We ran GFN1-xTB (tight binding) on B1 Ga2 In1 P4 in P3m1 (P3m1 order with 10% unlike pairs) and found that its volume is 21 A^3/atom. When Ge2 N2 O1 in Imm2 (-3% uniaxial strain along [010]) is calculated with PBEsol+D3(BJ), the strain-induced change in total energy is 5.415 meV per atom and the applied uniaxial stress (σ > 0 for tension) is -3.991 GPa. We ran PET-MAD-S 1.6+D3(BJ) (machine-learned potential) on aluminum chloride (AlCl3) in C2/m (+1.2% biaxial strain in the (001) plane) and found that its volume is 23 A^3/atom. As measured, unstrained AlCl3 (C2/m) has a volume of 22.09 Å³/atom (diffraction). We ran GGA-PBEsol on As1 Ga1 In3 P3 in R3m (-1% biaxial strain in the (0001) plane) and found that its lattice parameter a is 4.074 angstrom, its cell parameter along the c axis is 40.70 angstrom, its volumetric mass density is 4.956 g/cm3, its average nearest-neighbor distance is 2.478 angstrom, its shortest P–neighbor distance in the first coordination shell is 2.354 angstrom and its maximum first-shell bond length around phosphorus is 2.544 angstrom. When an ultrathin sheet of Hf3 S5 Se1 (+1.5% biaxial strain in its plane) is calculated with HSE06, the ionization potential (IP) is 6.8 eV. When Ta3AlC4 in Cmmm is calculated with LAK, the electronic DOS in a window of about ±0.2 eV centered on the Fermi energy is 0.252 states/eV per atom. We ran GGA-PBEsol on Al1 Ga1 N6 Sc4 in P4/nmm and found that its volume is 11 A^3/atom. When As2 Ga1 In3 P2 in Cm (-0.5% uniaxial strain along [010]) is calculated with MACE-MPA-0 (machine-learned potential), the volume is 27 A^3/atom.